crystal, symmetry, case, method, remark, result, observed
trigonal Sr2Au3Ga6, P31m, "neutral gold vacancy, pure-element reservoirs, 33-atom supercell", DFT (LDA), doubtful: it includes the strain energy of another functional's geometry, defect formation energy 1.51 eV, -
Hf4Ti2CN5, P3m1, "neutral N vacancy (site 1 of 5), 48-atom cell, from the pure elements", PET-MAD-S 1.6 (machine-learned potential), -, defect formation energy 2.91 eV, -
rhombohedral IrPt2Sn4, R-3m, -, DFT-HSE06, -, density of states within about 0.2 eV of the Fermi level 0.283 states/eV per atom, -
Na2Pd3O4, Immm, "neutral O vacancy, 36-atom cell", GW (G0W0@r2SCAN), -, calculated widest gap near the Fermi level 1.195 eV; calculated gap between filled and empty levels 1.195 eV, -
tetragonal MnFePtNi3(1 1 0) slab, P4mm, 3.7 Å thick, PBEsol+DMFT, -, largest lasting moment of a d shell in the paramagnet 3.955 μB; largest instantaneous moment of a d shell 4.037 μB, -
orthorhombic inverse perovskite Sr3SiO(1 0 0) slab, -, 3.5 Å thick, r2SCAN+rVV10, -, calculated smallest direct gap 0.225 eV, "Sr3SiO (Pnma): optical gap 0.84 eV (from a Tauc plot for a direct gap, at room temperature, by diffuse reflectance, on a pressed powder)"
tetragonal BaYIn2(1 1 0) slab, P4/mmm, 8.3 Å thick, DFT-HSE06, -, work function 3.08 eV, -
tetragonal AlB2As3(1 0 0) slab, I-4m2, 8.9 Å thick, DFT-HSE06, doubtful: so small a gap may close between the k-points, calculated band gap 0.04 eV, -
cubic PtZn7, Fm-3m, "palladium on the platinum site, 25% Pd substitution", HISS, -, density of states within about 0.4 eV of the Fermi level 0.182 states/eV per atom, -
CdZn4Se4Te, Imm2, "(010) surface, 4.1 Å film", DFT-HSE06, -, mean distance to the nearest neighbour 2.429 Å; distance between the film's outermost nuclei 3.263 Å; shortest distance between two atoms 2.379 Å, -
tetragonal MgSc4Al5(1 1 0) slab, P4/mmm, 6.7 Å thick, DFT (LDA), doubtful: it includes the strain energy of another functional's geometry, surface energy 1.36 J/m², -
orthorhombic CdMg2ZnTe4, Pmm2, -, DFT-r2SCAN, -, volume 32.7 Å³ per atom, -
tetragonal YCuZnAl2, I4mm, "neutral yttrium self-interstitial, pure-element reservoirs, 25-atom supercell", MACE-MPA-0 (machine-learned potential), -, defect formation energy 3.91 eV, -
tetragonal Ag2CuSn, P4/mmm, "neutral copper-on-tin antisite defect, supercell of 32 atoms", optB88-vdW, -, density of states within about 0.4 eV of the Fermi level 0.287 states/eV per atom, -
CoAgAl2, P-3m1, "Sn substituting for Al, 1 in 18", DFT-PBEsol, -, lattice constant a 2.843 Å; lattice constant c 8.143 Å; mean distance from the doped site to its 3 nearest neighbours 2.529 Å; change in volume per atom 1.610 %, -
cubic TiIrCo4, F-43m, "rhodium on the cobalt site, 1 of 16 replaced", AM05, -, density of states within about 0.4 eV of the Fermi level 1.306 states/eV per atom; spin polarisation near the Fermi level -52.85 %; net spin moment of the cell 23.44 μB; largest spin moment on one atom 1.534 μB, -